Computed values

At the SevenNet-0 (machine-learned potential) level, NbIr2Co [Ama2] shows an atomic volume of 14 Å³/atom.

According to MACE-MPA-0 (machine-learned potential), D022 VPt3 [No. 139] (+0.75% biaxial strain in the (100) plane) has an atomic volume of 15 Å³/atom. Experimentally, unstrained VPt3 (I4/mmm) has a volume of 14.58 Å³/atom (diffraction).

At the rVV10 level, FePb2C6P6 [P-3] shows an atomic volume of 23 Å³/atom.

According to SCAN+rVV10, ordered Cs0.5K2.5As [No. 156] has an atomic volume of 38 Å³/atom.

According to MACE-MPA-0 (machine-learned potential), Cs2CuAuCl2Br4 [No. 139] (-1% uniaxial strain along [100]) has an atomic volume of 35 Å³/atom.

At the HSE06 level, InAl4P4Sb [R3m] (+3% biaxial strain in the (0001) plane) shows an atomic volume of 24 Å³/atom.

At the PBEsol level, TaNb3W2Mo6 [No. 71] shows an atomic volume of 16 Å³/atom.

According to PBEsol, Hf2ZrWNi2Si6 [No. 8] has an atomic volume of 15 Å³/atom.

According to MEAM (force field), AgCu [No. 166] (+1.5% uniaxial strain along [0001]) has an atomic volume of 15 Å³/atom.

At the PET-OMAD-S (machine-learned potential) level, β-Zn2V2O7 shows an atomic volume of 12 Å³/atom. Measurements on it find a volume of 12.71 Å³/atom (diffraction).

According to rev-vdW-DF2, α-N [No. 205] (-1.2% uniaxial strain along [110]) has an atomic volume of 21 Å³/atom.

At the PBEsol level, TiSiGe [No. 38] shows an atomic volume of 15 Å³/atom.